W3MoS2Te6 (Pm, No. 6), -1.2% uniaxial strain along [100]
functional: rev-vdW-DF2
cell volume per atom: 24 Å^3/atom

wurtzite SiGe (P63mc), -2% uniaxial strain along [1-100]
functional: r2SCAN
calculated Eg (direct): 0.781 eV

TiMo2N3 (P-3m1)
functional: LDA
near-Fermi-level density of states (DOS, window half-width ≈ 0.4 eV): 0.401 states/eV per atom

MnBiSbTe4, sheet, +3.6% biaxial strain in its plane
functional: PBE
maximum local spin moment: 4.123 μB
total energy per atom referenced to zero strain: 15.96 meV/atom
mean in-plane 2D stress (positive = tensile): 3.002 N/m

Ga3Al2BN6 (Cm, No. 8), at 4 GPa
functional: PBEsol
cell length a: 11.16 Å
cell parameter along the b axis: 3.033 Å
lattice constant c: 7.287 Å
crystallographic density Dx: 4.997 g/cm3
average nearest-neighbor distance ⟨dNN⟩: 1.786 Å
shortest center-to-vertex distance in the B coordination polyhedron: 1.602 Å

Tl2ClI (Amm2, No. 38)
functional: rev-vdW-DF2
cell volume per atom: 35 Å^3/atom

Zr3GeO8 (C2/m)
functional: PBEsol
cell volume per atom: 12 Å^3/atom
experiment: Zr3GeO8 (I-42m): volume = 10.91 Å³/atom (diffraction)

InAlO3 (R32), -1% biaxial strain in the (10-10) plane
functional: PBEsol
calculated band-gap energy: 2.6 eV

In5GaAl2N6Sb2 (Pm, No. 6)
functional: PBEsol
calculated band-gap energy: 0.0 eV

cubic perovskite KNbO3, +0.75% biaxial strain in the (001) plane
functional: PBE
cell volume per atom: 13 Å^3/atom
experiment: unstrained KNbO3 (P4mm): volume = 12.98 Å³/atom (diffraction)

Zr2Mo2Si3Ge (Pm, No. 6)
functional: r2SCAN+SOC
remark: doubtful: it includes the strain energy of another functional's geometry
formation energy from the elements: -0.3 eV per atom

Se (C2/m, No. 12)
functional: r2SCAN+D3(BJ)
smallest separation between any selenium atom and another atom: 2.612 Å

Na2HfMoO6 (R3, No. 146)
functional: PET-OMAD-S (machine-learned potential)
lowest optical phonon frequency at Γ (imaginary shown as negative): 71.87 1/cm

HfWSe4, isolated sheet
functional: PBE
work function φ: 4.8 eV

InS (Fm-3m)
functional: PBE
cell volume per atom: 23 Å^3/atom
experiment: InS (Pnnm): volume = 23.29 Å³/atom (diffraction)

Mg3ZnS4 (Pm-3m), -1.5% biaxial strain in the (001) plane
functional: PET-OMAD-S+D3(BJ) (machine-learned potential)
cell volume per atom: 16 Å^3/atom

HfPtS4 (P2/m)
functional: r2SCAN+D3(BJ)
mean Hf-site bond distance (CN = 6): 2.530 Å

La2Au2SnAs (P-6m2, No. 187), -1% biaxial strain in the (0001) plane
functional: PBE
cell volume per atom: 25 Å^3/atom

NaCu7O4 (C2/m)
functional: PBE
electron band mass: 1.44 m₀

In4AuAlAs5P (Cm, No. 8)
functional: PET-OMat-S (machine-learned potential)
cell volume per atom: 27 Å^3/atom

YNb3C3 (P-6m2), -1.5% biaxial strain in the (0001) plane
functional: PBE
cell volume per atom: 16 Å^3/atom

KAg2PS4 (I-42m)
functional: PBEsol
directional harmonic mean hole mass ⟨1/mh*⟩⁻¹: 0.560 m₀

Cu2CdO4 (Fd-3m, No. 227)
functional: SevenNet-0 (machine-learned potential)
Voigt–Reuss–Hill shear modulus: 15.43 GPa
modulus of elasticity (Hill average): 44.77 GPa
energy relative to the I41/amd phase: 70.56 meV/atom
Poisson's ratio νH in the Hill approximation: 0.450

Ag2CO3 (C2/m, No. 12)
functional: PBEsol
remark: doubtful: the gap is so narrow that the bands may be inverted
electron band mass: 0.55 m₀

GeSb2Te4, isolated sheet
functional: PET-OMat-S (machine-learned potential)
in-plane ⟨Y2D⟩: 55.09 N/m

spinel CoGa2O4
functional: PBE
net magnetic moment μ: 0.0 Bohr magnetons per atom

ZnBiSbTe4, isolated sheet
functional: HSE06
electron affinity (EA): 4.2 eV

cubic CeO2, +4.5% uniaxial strain along [111], other dimensions held
functional: r2SCAN
calculated band-gap energy: 2.0 eV
experiment: unstrained CeO2 (cubic, Fm-3m): band gap = 3.2 eV

Ti3V2N5 (R-3m, No. 166), at 15 GPa
functional: AM05
remark: doubtful
near-Fermi-level density of states (DOS, window half-width ≈ 0.2 eV): 0.479 states/eV per atom

ZrHf3Si2Ge2 (Pmm2, No. 25)
functional: PET-OMat-S (machine-learned potential)
cell volume per atom: 18 Å^3/atom

MnCo7 (P4/mmm, No. 123)
functional: PBE
cell volume per atom: 11 Å^3/atom

Hf3Pt2Si3 (Cmcm, No. 63)
functional: SevenNet-0 (machine-learned potential)
remark: without LO-TO splitting
highest-frequency Γ mode without LO–TO splitting: 435 1/cm